DFT results

## La6Ru2IrAu [R3]
r²SCAN results
avg. Bader vol. (La): 28.0 Å³
avg. Bader vol. (Ru): 33.0 Å³
avg. Bader vol. (Ir): 34.5 Å³
avg. Bader vol. (Au): 36.6 Å³

## LaCeCuS<sub>4</sub> [P2<sub>1</sub>/m]
r²SCAN results
site-projected magnetic moment of Ce: 0.87 Bohr magnetons

## Dion–Jacobson layered perovskite CsSr<sub>2</sub>Nb<sub>3</sub>O<sub>10</sub>
r²SCAN results
cell volume per atom: 15.0 Å^3/atom
expt.: volume = 14.71 Å³/atom (diffraction)

## Cu2Ga3 [C2/c]
r²SCAN results
resistivity × MFP, worst axis: 12.2 ×10⁻¹⁶ Ω m²

## ZrTa<sub>2</sub>W [P4/mmm]
r²SCAN results
imaginary part of the interband dielectric function at 0.5 eV: 75
imaginary part of the interband dielectric function at 0.75 eV: 47
imaginary part of the interband dielectric function at 1 eV: 25
imaginary part of the interband dielectric function at 1.25 eV: 21
imaginary part of the interband dielectric function at 1.5 eV: 24
imaginary part of the interband dielectric function at 2 eV: 22

## Mg<sub>3</sub>O(CO<sub>3</sub>)<sub>2</sub> [I-42m]
r²SCAN results
bulk modulus: 78 GPa

## CrPt2Si3 [Pmc21]
r²SCAN results
plasma energy ħω_p: 2.77 eV
RMS Fermi velocity: 5.94 ×10⁵ m/s
ρλ: 40.0 ×10⁻¹⁶ Ω m²
smallest principal plasma frequency: 1.97 eV
ω<sub>p</sub>,max: 3.80 eV
ρλ along the most favorable axis: 22.8 ×10⁻¹⁶ Ω m²

## La<sub>3</sub>SnO [C2/m]
r²SCAN+rVV10 results
heat of formation: -1.66 eV/atom

## Rb<sub>2</sub>CrH<sub>5</sub> [P4/mmm]
r²SCAN results
⟨μ<sub>spin</sub>(Cr)⟩ including induced moments: 3.04 Bohr magnetons

## BaSrNi4V4O16 [I-4c2]
r²SCAN+U results
O 2p orbital occupancy per atom: 5.0
occupied O 2p band center relative to the valence band maximum: -2.49 eV

## Pt<sub>3</sub>Cu<sub>5</sub> [C2/m]
r²SCAN results
small-sphere absorption in water over the 400–700 nm range: 18 μm²/μm³
small-sphere absorption in water over the 700–1350 nm range: 4.6 μm²/μm³

## TlMoF<sub>6</sub> [C2/m]
r²SCAN+U results
magnitude of the Mo spin magnetic moment with spin-orbit coupling: 0.53 Bohr magnetons
spin contribution to the total magnetic moment with SOC: 0.99 μB per formula unit

## Bi<sub>2</sub>MgS<sub>4</sub> [R-3m]
r²SCAN+rVV10 results
linear pressure coefficient of E<sub>g</sub>: -117 meV/GPa
calculated band gap volume deformation potential: 4.18 eV
calculated logarithmic volume derivative of the minimum direct bandgap: 4.18 eV
bulk modulus −V(∂P/∂V): 35.7 GPa

## C<sub>12</sub>H<sub>10</sub>Cl<sub>3</sub>NO<sub>3</sub>S [P2<sub>1</sub>/m]
r²SCAN+rVV10 results
avg. Bader vol. (C): 10.4 Å³
avg. Bader vol. (H): 5.0 Å³
avg. Bader vol. (O): 17.1 Å³
avg. Bader vol. (N): 13.1 Å³
avg. Bader vol. (S): 5.0 Å³
avg. Bader vol. (Cl): 30.9 Å³

## BaAuF<sub>6</sub> [C2/m]
r²SCAN shifted to the HSE06 gap results
real part of the refractive index at 589 nm with the electric field 16° off the a axis: 1.68
b-axis refractive index at 589 nm: 1.70
refractive index at 589 nm at 29° to the c axis: 1.94

## B2 ScPd
r²SCAN results
unscreened intraband plasma energy: 6.77 eV
lowest bulk plasmon energy: 10.72 eV
plasmonic quality factor −ε<sub>1</sub>/ε<sub>2</sub> at 633 nm: 0.98
α<sub>s</sub> (opaque sample): 37 %
visible light transmission (VLT) through a 10 nm film: 60 %
average interband ε₂ between 800 and 2500 nm: 8.8

## CaBi<sub>2</sub>Ta<sub>2</sub>O<sub>9</sub> [Cmc2<sub>1</sub>]
r²SCAN shifted to the HSE06 gap results
refractive index in the long-wavelength limit: 2.21
high-frequency dielectric constant ε<sub>∞</sub>: 4.89
index of refraction at 589 nm: 2.27
optical birefringence (λ → ∞): 0.015
birefringence Δn at 589 nm: 0.017
Abbe number V<sub>d</sub>: 27

## NaBaFeAmO6 [F-43m]
r²SCAN+U results
m<sub>e</sub>*: 6.90 m_0

## La<sub>2</sub>Pd<sub>2</sub>Pt<sub>6</sub>P [Amm2]
r²SCAN results
distance between the nearest platinum and phosphorus atoms: 2.24 Å
distance between the nearest palladium and phosphorus atoms: 2.28 Å
first-neighbor distance r(Pt–Pt): 2.67 Å
distance between the nearest lanthanum and platinum atoms: 3.02 Å

## Co<sub>3</sub>Ni<sub>2</sub> [P4/mmm]
r²SCAN results
fractional change in magnetic moment per fractional change in volume: 0.49
bulk modulus −V(∂P/∂V): 217 GPa

## La<sub>3</sub>Ru<sub>3</sub>Zn<sub>8</sub> [Immm]
r²SCAN results
44 component of the elastic stiffness tensor in Voigt notation: 12.7 GPa
55 component of the elastic stiffness tensor in Voigt notation: 33.4 GPa
66 component of the elastic stiffness tensor in Voigt notation: 40.2 GPa

## BaTiPt [P4/nmm]
r²SCAN results
Ba 5d projected DOS at the Fermi level (states/eV per Ba atom): 1.19
Ti 3d projected DOS at the Fermi level (states/eV per Ti atom): 1.74
Pt 5d projected DOS at the Fermi level (states/eV per Pt atom): 0.19

## SrBi [P4/mmm]
r²SCAN+rVV10 results
energy width ΔE of the hyperbolic window: 0.48 eV
average interband ε₂ between 800 and 2500 nm: 3.3

## ordered Hg<sub>0.5</sub>Cd<sub>0.5</sub>Po [R3m]
r²SCAN+rVV10 results
V<sub>zz</sub>(Cd): 0.33 ×10²¹ V/m²
EFG asymmetry parameter η at the Cd site: 0.00